Simulation summary

We ran DFT-LDA on ZrSe3 (zirconium triselenide) [No. 11] and found that its calculated band gap is 0.27 eV. Experiment gives ZrSe3 (P21/m) an optical gap of 1.2 eV (ZrSe3 type, optical absorption).
When BaSrAl7Ga [Cm] is calculated with DFT (PBE), the volume is 22.9 Å³ per atom.
When Cs4ZnHgCl8 [No. 6] is calculated with vdW-DF-cx (remark: doubtful: it includes the strain energy of another functional's geometry), the energy of formation is -1.71 eV per atom.
When a neutral Mo monovacancy (V_Mo) in MoTi [No. 221] (Mo-rich environment, 32 atoms per supercell) is calculated with DFT (PBE) (remark: doubtful: it includes the strain energy of another functional's geometry), the defect formation energy is 1.72 eV.
When Pb3SiSn4 [Cm] is calculated with DFT (PBEsol), the density of states within about 0.4 eV of the Fermi level is 0.188 states/eV per atom and the energy of mixing from SiSn and PbSn in the Cm structure is 51.17 meV/atom.
We ran HSEsol on PbSi2N4 [No. 9] and found that its calculated band gap is 1.96 eV.
When a 2D form of GeP (germanium monophosphide) [No. 12] (2 ML) is calculated with HSE06@PBE, the calculated band gap is 1.27 eV. Experimentally, bulk GeP (C2/m) has a band gap of 0.9 eV.
When a 2D form of TaS2 (tantalum disulphide) is calculated with DFT (PBEsol), the density of states within about 0.4 eV of the Fermi level is 0.437 states/eV per atom.
When neutral interstitial H (H_i) in HfTiSi2 [No. 26] (32-atom host supercell) is calculated with DFT (PBEsol), the density of states within about 0.4 eV of the Fermi level is 0.346 states/eV per atom.
When a (10-10)-oriented PdNi surface [No. 166] (t_film = 4.6 Å) is calculated with CHGNet 0.3.0 (machine-learned potential), the surface energy is 1.33 J/m².
When the (100) surface of Ag3Sb [Pmmn] (4.8 Å film) is calculated with DFT (PBEsol), the surface energy is 0.66 J/m².
When a (100)-oriented BaFe2P2O8 surface [No. 2] (t_film = 12.1 Å) is calculated with vdW-DF-C09, the electron affinity is 4.55 eV.
When neutral antisite Se on the Te sublattice (Se_Te) (site 1 of 3) in WMo3Se5Te3 [No. 156] (36-atom host supercell) is calculated with rev-vdW-DF2, the mean outward shift of the defect site's first shell of neighbours is -0.050 Å and the largest shift of a host atom is 0.052 Å.
When a neutral C monovacancy (V_C) in Ti3CN2 [No. 12] (supercell size: 30 atoms, reference: pure elements) is calculated with PET-MAD-S 1.6 (machine-learned potential), the defect formation energy is 1.09 eV.
We ran r2SCAN meta-GGA on an Al atom occupying a Sn lattice site (Al_Sn) in MoSnSi [No. 153] (1/9 substitution) and found that its substitution energy is -1.58 eV.
When Sn2GeSi [No. 156] is calculated with GFN1-xTB (tight binding), the elastic constant C44 is 14.84 GPa, the Poisson's ratio (Hill average) is 0.357 and the Vickers hardness (empirical estimate) is 2.743 GPa.